| Crystal | Symmetry | Case | Functional | Result | measured |
|---|---|---|---|---|---|
| hexagonal Au-Cu-Sn compound Au3Cu3Sn2 | No. 187 | +1% biaxial strain in the (0001) plane | DFT-r2SCAN | strain perpendicular to the (0001) plane -1.100 % | - |
| rock-salt hafnium nitride | No. 225 | - | DFT-PBE | mean atomic volume 11.7 Å^3/atom | volume 11.53 Å³/atom (diffraction) |
| corundum vanadium sesquioxide | - | at 15 GPa | DFT (LDA) | DOS(EF) 0.580 states/eV per atom; spin polarisation of the electronic states near the Fermi level 6.14 %; maximum local spin moment 0.919 μB | V2O3 (R-3c) at ambient pressure: ordered moment 1.2 μB (for V) |
| tetragonal Ga2AsSb | No. 115 | on the lattice of In2AsSb | DFT-PBE | avg. NN distance rNN 2.752 Å; average nearest-neighbor distance at the 4-coordinate Ga site 2.779 Å | - |